Measurements on CuZr2Sb3 (P-4m2) find a = 3.94 Å (powder X-ray diffraction). CuZr₂Sb₃ (space group P4̄m2) was studied in DFT (r2SCAN), where its density equals 7.628 g/cm³, its average nearest-neighbor distance equals 2.889 angstrom, its unit-cell edge length a equals 3.926 angstrom, its lattice parameter c equals 8.632 angstrom and its mean bond length between the Cu site and its 8 nearest neighbours equals 2.890 angstrom.